Calculated properties

When IrCo (space group R-3m, No. 166) (-2.4% [0001] uniaxial strain) is calculated with optB88-vdW, the magnetic moment is 0.0 μB/atom.
We ran DFT-PBEsol on Mn3Cd3O8 (space group C2/m, No. 12) and found that its magnetic moment is 0.7 μB/atom.
In experiments on unstrained Mn2CoAl (F-43m), the saturation moment per atom is 0.4875 μB (polycrystal, 5 K, SQUID). When inverse Heusler Mn2CoAl ((001) biaxial strain, ε = +2.4%) is calculated with PBE0 (remark: doubtful), the magnetic moment is 0.5 μB/atom.
When HfCr (space group P-6m2, No. 187) is calculated with PW91, the magnetic moment is 1.1 μB/atom.
We ran DFT (LDA) on Co2AsBr (space group P3m1) (at 4 GPa) and found that its magnetic moment is 0.4 μB/atom.
We ran DFT-HSE06 on La2TiGaO6 (space group P4/mmm, No. 123) (at 5 GPa) and found that its magnetic moment is 0.1 μB/atom.
We ran DFT-PBEsol on TiTa2NbCo8 (space group R3m, No. 160) and found that its magnetic moment is 0.1 μB/atom.
When a two-dimensional structure of CoNiO4 (uniaxial Δa/a_0 = -1%, with a the shortest lattice vector) is calculated with DFT-PBEsol, the magnetic moment is 0.2 μB/atom.
When Cu2CoSiS4 (space group I-42m) is calculated with DFT-PBEsol (remark: not the ground state), the magnetic moment is 0.4 μB/atom.
When FeCu3 (space group P4/mmm, No. 123) ((001) biaxial strain, ε = +2.4%) is calculated with DFT-PBEsol, the magnetic moment is 0.0 μB/atom.
When Ni7ZnO8 (space group Amm2) is calculated with PBE+U, the magnetic moment is 0.1 μB/atom.
When La2CdMoO6 (space group R-3, No. 148) ((0001) biaxial strain, ε = -1%) is calculated with DFT-PBEsol, the magnetic moment is 0.2 μB/atom.
When ScBi2FeO6 (space group R3, No. 146) is calculated with HSEsol (remark: not the ground state), the magnetic moment is 0.5 μB/atom.
When Co2RhNiP2 (space group P-62m) (at 5 GPa) is calculated with vdW-DF-cx, the magnetic moment is 0.0 μB/atom.
We ran revPBE on Hf2VWMn4 (space group R-3m, No. 166) and found that its magnetic moment is 0.1 μB/atom.
When Cr4ZrVC4 (space group C2/m, No. 12) is calculated with DFT-PBE, the magnetic moment is 0.1 μB/atom.
We ran revPBE on a two-dimensional structure of FeBi2Se4 and found that its magnetic moment is 0.6 μB/atom.
We ran DFT-PBEsol on TmCo3Ag2 (space group P6/mmm, No. 191) and found that its magnetic moment is 0.7 μB/atom.
We ran DFT (LDA) on cubic Laves phase LuCo2 and found that its magnetic moment is 0.6 μB/atom.
When AuMnSb (space group I-4m2, No. 119) is calculated with WC, the magnetic moment is 0.0 μB/atom.
When zinc chromite (space group I41/amd, No. 141) is calculated with DFT-r2SCAN, the magnetic moment is 0.0 μB/atom.
When Sr2CrMoO6 (space group Fm-3m) is calculated with DFT-r2SCAN, the magnetic moment is 0.2 μB/atom.
Measurements on GdRh2 (Fd-3m) find a net moment of 2.33 μB/atom (roughly, by magnetic measurements). When GdRh2 (space group Fd-3m) is calculated with DFT-r2SCAN, the magnetic moment is 2.3 μB/atom.
We ran DFT-PBE on Ca4Ni19In5 (space group Pm, No. 6) and found that its magnetic moment is 0.1 μB/atom.